Simulation summary

Cd7ZnSe8 [P3m1] by PET-OMat-S (machine-learned potential) => C44 14.37 GPa, ν (Hill average) 0.344, longitudinal wave velocity of the polycrystalline aggregate 3.554 km/s, speed of sound (shear waves, polycrystal) 1.736 km/s, θD^el 188.7 K
K₃Ca₂VO₆ [Fddd, orthorhombic] by PBE+U => highest spin magnetic moment among all atomic sites 0.000 Bohr magnetons
Ru₅Co [P6̄m2, hexagonal] by GGA-PBE => DOS near EF (about ±0.2 eV) 0.889 states/eV per atom, spin polarisation near the Fermi level -2.98 %, highest spin magnetic moment among all atomic sites 1.282 Bohr magnetons
CsAg₃O₂ [P3̄m1, trigonal] by GGA-PBEsol (remark: doubtful: it includes the strain energy of another functional's geometry) => E_form -0.40 eV per atom
lithium calcium germanate [I4̄2m, tetragonal], (001)-plane biaxial strain: -1.5% by GGA-PBEsol => effective mass of electrons 0.47 m_e
In₈N₅As₃ [Pm, monoclinic] by LDA => E_form -0.05 eV per atom
titanium [P6/mmm, hexagonal] by GFN1-xTB (tight binding) => average volume per atom 18.2 Å³/atom; vs observed: Ti (P63/mmc): volume = 17.64 Å³/atom (diffraction)
rutile magnesium fluoride by PET-MAD-S 1.6+D3(BJ) (machine-learned potential) => average volume per atom 10.7 Å³/atom; vs observed: volume = 10.88 Å³/atom (diffraction)
L10 CuNi [P4/mmm, tetragonal], [100] axis strained uniaxially by +1% by MEAM (force field) => average volume per atom 11.4 Å³/atom
Cr₂NbMoN₄ [P3m1, trigonal], (0001)-plane biaxial strain: +1.5% by GGA-PBEsol => strain perpendicular to the (0001) plane -0.716 %
AuCu₂ [Fd3̄m, cubic] by GGA-PBE => lowest zone-center optical phonon frequency (negative if imaginary) 69.90 cm⁻¹
Hf₃Si₃N₈ [R3, rhombohedral] by HSE06@PBE => calculated band gap 4.13 eV
Na₄LiF₅ [I4/mmm, tetragonal], (001)-plane biaxial strain: +1% by r²SCAN => strain energy per atom 0.908 meV atom⁻¹, average in-plane stress (tensile positive) 1.243 GPa
cubic lead hafnate by GGA-PBE => E_form -2.56 eV per atom
NaLiPdH₄ [I4̄m2, tetragonal] by GGA-PBE => average volume per atom 11.6 Å³/atom
GdLuBr₆, nanosheet by HSE => highest spin magnetic moment among all atomic sites 6.864 Bohr magnetons
cobalt(II) bromide, nanosheet by GGA-PBE (remark: not the ground state; doubtful) => electron affinity (EA) 5.70 eV
strontium hydride fluoride [F4̄3m, cubic], (001)-plane biaxial strain: -0.75% by GGA-PBE => average volume per atom 16.7 Å³/atom
germanium selenide, nanosheet, biaxially strained in plane by -0.5% by GGA-PBE (remark: doubtful) => E_vac − E_VBM 5.62 eV
MoSb [Pm-3m] by r²SCAN => average volume per atom 18.0 Å³/atom
ZnCdIn₄Se₈ [C2, monoclinic], [001] axis strained uniaxially by +0.5% by GGA-PBEsol => effective mass of electrons 0.10 m_e
Ba₂SnTiO₆ [Fm3̄m, cubic], (001)-plane biaxial strain: +2% by revPBE => calculated band gap 2.43 eV
Mg3AsH3 [Pm-3m] by LDA => E_form -0.15 eV per atom
SbGa₂As₃ [P3m1, trigonal] by PET-OMAD-S (machine-learned potential) (remark: doubtful: the cell is unstable against strain in DFT) => C11 78.86 GPa, C12 34.26 GPa, C13 22.21 GPa, C33 77.84 GPa, C44 -35.55 GPa
CoAgCu₆ [P4/mmm, tetragonal], (001)-plane biaxial strain: -3% by optB88-vdW => magnetization M 0.13 μ_B/atom
YInAl₂N₄ [Pmmm, orthorhombic] by HSE03 => calculated minimum direct band gap 2.159 eV
RhCo [R3̄m, rhombohedral] by PET-OMat-S (machine-learned potential) => average volume per atom 12.7 Å³/atom
niobium nitride [P6₃mc, hexagonal] by RPBE (remark: doubtful: it includes the strain energy of another functional's geometry) => relative energy (rocksalt phase = 0) 170.6 meV atom⁻¹
Cs₂SnBr₃I₃ [Fmm2, orthorhombic] by r²SCAN (remark: doubtful: it includes the strain energy of another functional's geometry) => E_form -1.39 eV per atom
Cu₂MgWO₆ [R3, rhombohedral] by PET-OMat-S (machine-learned potential) => lowest zone-center optical phonon frequency (negative if imaginary) -100.7 cm⁻¹
CdHgSe₂ [P3m1, trigonal] by GGA-PBEsol => a 4.329 Å, c-axis lattice parameter 7.062 Å, ρ_calc 6.822 g cm⁻³, mean nearest-neighbour distance 2.647 Å, shortest Se–X distance (X in the first shell) 2.641 Å, maximum first-shell Se–neighbour separation r_max 2.663 Å
InGa₇P₈ [P3m1, trigonal] by revPBE => calculated minimum direct band gap 1.090 eV